Simulation summary

GGA-PBE gives anatase-type O2Zr (remark: doubtful; without LO-TO splitting) a highest-frequency Γ mode without LO–TO splitting of 596 cm⁻¹. Experimentally, O2Zr (monoclinic, P21/c) has a highest zone-centre phonon of 753 cm⁻¹ (powder, Raman spectroscopy).
SevenNet-0 (machine-learned potential) gives monoclinic N2OSiTi in Cc, #9 (-0.5% uniaxial strain along [001]) (remark: without LO-TO splitting) a highest-frequency Γ mode without LO–TO splitting of 900 cm⁻¹.